Simulation summary

When GdGa3O6 [R3] (+1.2% axial strain in the [0001] direction) is calculated with HSE06, the theoretical E_gap is 4.49 eV.
When Co2AlSi [Fm-3m] is calculated with PBEsol, the Θ_D (elastic) is 617.1 K.
We ran PET-OMat-S (machine-learned potential) on MgHg2ZnTe2S2 [Fmm2] and found that its Hill-averaged shear modulus G_H is 16.40 GPa, its Hill-averaged Young's modulus is 43.67 GPa, its largest normal-mode wavenumber at the simulation cell's Brillouin-zone center is 289.5 cm-1, its energy of mixing ΔE_mix (reference states: MgHg2ZnS4 and MgHg2ZnTe4, both in space group I-42m) is 37.80 meV atom⁻¹, its VRH Poisson's ratio is 0.332 and its longitudinal acoustic velocity (polycrystalline average) is 3.347 km s⁻¹.
We ran HSE06 on zinc-blende BP [F-43m] (-1% axial strain in the [110] direction) and found that its theoretical E_gap is 1.85 eV. Experiment gives unstrained BP (F-43m) a band gap of 2.0 eV (298 K).
When KSnSe3 [P-1] is calculated with LDA, the average volume per atom is 29.4 Å³ per atom.
We ran optB88-vdW on Nb3Ru4Al [I4/mmm] and found that its average volume per atom is 15.4 Å³ per atom.
When RbK3Zn2Se4 [Cm] is calculated with PBEsol, the compression modulus is 23 GPa.
When Na2SnCl5F [Cm] is calculated with r2SCAN, the theoretical E_gap is 3.14 eV.
When Cs3PS3 [R3m] (-0.75% axial strain in the [1-100] direction) is calculated with r2SCAN, the unit cell dimension a is 10.84 Å, the lattice parameter c is 7.031 Å, the density is 3.644 g cm⁻³, the average nearest-neighbour interatomic distance is 2.695 Å, the minimum distance from Cs to its nearest neighbors is 3.459 Å and the first-shell Cs bond distance (max.) is 4.389 Å.
When Nb2C [Pnnm] is calculated with PBEsol, the enthalpy of formation is -0.57 eV per atom. When Nb2C (β) is measured, the formation enthalpy is -195 kJ/mol (298.15 K).
We ran r2SCAN on B4AsP3 [Cm] and found that its hole conductivity effective mass (directional harmonic mean) is 0.327 m0, its largest normal-mode wavenumber at the simulation cell's Brillouin-zone center is 790.8 cm-1 and its energy of mixing ΔE_mix (reference states: BAs and BP, both in space group P63mc) is 12.89 meV atom⁻¹.
We ran PET-OMat-S (machine-learned potential) on V3Mo5 [P4/mmm] (remark: without LO-TO splitting) and found that its maximum zone-center phonon frequency (no LO-TO splitting) is 294 cm-1.
We ran r2SCAN+D3(BJ)-ATM on Sr2MgTeO6 [C2/m] and found that its average volume per atom is 12.3 Å³ per atom.
When cubic PbTiO3 [Pm-3m] is calculated with r2SCAN, the enthalpy of formation is -2.52 eV per atom. Experiment gives PbTiO3 (tetragonal, P4mm) a formation enthalpy of -1145.2 kJ/mol (298 K).
When CaHfNbIr2 [I-4m2] is calculated with PBEsol, the enthalpy of formation is -0.55 eV per atom.
We ran LAK on Sc2TaRu3Si3 [Amm2] and found that its average volume per atom is 15.5 Å³ per atom.
When HgZn3S4 [Cm] is calculated with PET-OMAD-S (machine-learned potential), the average volume per atom is 20.6 Å³ per atom.
When BaBi2Te4 [R-3m] is calculated with SCAN, the theoretical E_gap is 0.63 eV.
We ran PBEsol on D019 Fe3Sn (+1.8% [11-20]/[0001] shear strain) and found that its magnetic moment per atom is 1.64 Bohr magnetons per atom. When Fe3Sn (P63/mmc) is measured, the net moment is 1.7 μB/atom (at 2 K, by SQUID magnetometry, on a single crystal).
When LaNiO4 [P-1] (+1% axial strain in the [001] direction) is calculated with HISS, the maximum local spin moment is 0.912 μ_B.
We ran optPBE-vdW on Nb5Ag [Cmmm] and found that its theoretical E_gap is 0.00 eV.
We ran HSE12s on AuGaSe2O8 [C2/m] (remark: doubtful) and found that its hole conductivity effective mass (directional harmonic mean) is 5.421 m0.
When CdAg2VS4 [I-4] is calculated with r2SCAN, the density is 4.621 g cm⁻³, the average nearest-neighbour interatomic distance is 2.345 Å, the unit cell dimension a is 5.765 Å, the lattice parameter c is 10.97 Å and the mean distance d_avg of the 4 nearest atoms from the V site is 2.227 Å.
When Hf2ZrNbN4 [P3m1] is calculated with r2SCAN+rVV10, the average volume per atom is 11.4 Å³ per atom.